DFT results

| Compound | Symmetry | Case | Functional | Remark | Result | experimental value |
|---|---|---|---|---|---|---|
| C₁₄H₁₂F₁₂I₂N₂ | P1̄ | at 4 gigapascals | HSE06+D3(BJ) | - | theoretical minimum direct band gap 5.123 eV | - |
| Bi₂CN₂O₂ | P3̄m1 | biaxially strained by +2.4% in the (101̄0) plane | DD-PBE0 | - | theoretical minimum direct band gap 3.196 eV | - |
| C₈H₄Br₂O₂ | C2/c | - | rev-vdW-DF2 | - | theoretical minimum direct band gap 3.475 eV | - |
| CdBeSeTe | R3m | - | PBE0 | - | theoretical minimum direct band gap 1.934 eV | - |
| Cd₅SnS₅Se | Cm | - | r2SCAN | - | theoretical minimum direct band gap 2.081 eV | - |
| Nb₂Sn₃S₁₀ | C2/m | - | PBE0 | - | theoretical minimum direct band gap 1.206 eV | - |
| WOBr4 | I4 | -0.75% biaxial strain in the (001) plane | HSE06 | - | theoretical minimum direct band gap 1.771 eV | - |
| Cd2Mg4S3Se3 | P3m1 | - | WC | - | theoretical minimum direct band gap 1.408 eV | - |
| CdGa₄As₄Se | R3m | - | LDA | doubtful: the gap is so narrow that the bands may be crossed or inverted | theoretical minimum direct band gap 0.140 eV | - |
| C₂₆H₁₂F₂N₂O₄ | P2₁/c | at 0.5 gigapascals | HSE06+D3 | - | theoretical minimum direct band gap 2.461 eV | - |
| tetragonal PbTiO₃ | - | [110]–[001] shear strain: +2.25% | HSE06 | - | theoretical minimum direct band gap 3.961 eV; directionally averaged hole effective mass (harmonic mean) 0.551 m0; energy relative to the unstrained structure 0.942 meV atom⁻¹; shearing stress 0.988 GPa | - |
| BeAg₂SnSe₄ | I4̄2m | biaxially strained by -1% in the (001) plane | r2SCAN | - | theoretical minimum direct band gap 0.191 eV | - |
| Sr₄SiGeO₈ | Cmmm | - | M06-2X | - | theoretical minimum direct band gap 8.595 eV | - |
| ZrPt2S6 | C2/m | -1.5% uniaxial strain along [010], other dimensions held | HSE06+D3 | - | theoretical minimum direct band gap 1.920 eV; energy relative to the unstrained structure 2.776 meV atom⁻¹; applied uniaxial stress (σ > 0 for tension) -2.828 GPa | - |
| Ga₃AlN₄ | P3m1 | +0.8% axial strain in the [0001] direction | PBEsol | - | theoretical minimum direct band gap 2.199 eV | Ga3AlN4 (alloy, P63mc): band gap = 3.95 eV (film, 106 nm, 300 K, spectroscopic ellipsometry) |
| CsCl₃ | R3̄m | - | r2SCAN | - | theoretical minimum direct band gap 3.096 eV | - |
| CsLiWO4 | I-4 | - | evGW0@r2SCAN | - | theoretical minimum direct band gap 7.449 eV | - |
| CsRbBrI | P4/mmm | -2% axial strain in the [100] direction | AM05 | - | theoretical minimum direct band gap 4.013 eV | - |
| La₄HfZrO₁₀ | Amm2 | - | rSCAN | - | theoretical minimum direct band gap 4.035 eV | - |
| KClF₆ | R3̄m | - | DD-RSH-CAM | - | theoretical minimum direct band gap 7.314 eV | - |
| CaNaAuGeS4 | C2 | -1.5% biaxial strain in the (010) plane | sX-LDA | - | theoretical minimum direct band gap 2.468 eV | - |
| CdGe₃Se₂Te₂ | R3m | - | HSE06 | - | theoretical minimum direct band gap 1.178 eV | - |
| Bi₃Se₃O₂ | I4/mmm | at 6 gigapascals | r2SCAN+D3(BJ) | - | theoretical minimum direct band gap 0.412 eV | - |
| Bi₂Se₃ | C2/m | - | HSE06+D3 | - | theoretical minimum direct band gap 1.071 eV | Bi2Se3 (tetradymite, R-3m): band gap = 0.27 eV (298 K) |
| RhSnTe | P2₁/c | at 1 gigapascals | rMS-RPBEl | - | theoretical minimum direct band gap 0.426 eV | - |
| Sr₂LaNbO₆ | C2/m | - | DD-r2SCANH | - | theoretical minimum direct band gap 5.676 eV | - |
| C₁₀H₈N₂S₂ | P2₁/c | - | HISS | - | theoretical minimum direct band gap 4.323 eV; directionally averaged hole effective mass (harmonic mean) 1.258 m0 | - |
| MgBAsO₅ | P3₁21 | - | HSE06 | - | theoretical minimum direct band gap 4.659 eV | - |
| In₂Al₄P₅Sb | P3m1 | (101̄0)-plane biaxial strain: +1.5%, cell clamped out of plane | r2SCAN | - | theoretical minimum direct band gap 0.761 eV | - |
| C4HN5 | P21/c | +1.6% biaxial strain in the (010) plane | DD-r2SCANH | - | theoretical minimum direct band gap 7.003 eV | - |
| C₂₂H₁₄N₂ | P2₁/c | at 6 gigapascals | HISS | - | theoretical minimum direct band gap 2.733 eV | - |
| Hf₂TeSH₂Br₂ | Pm | - | r2SCAN+D3(BJ) | - | theoretical minimum direct band gap 1.975 eV | - |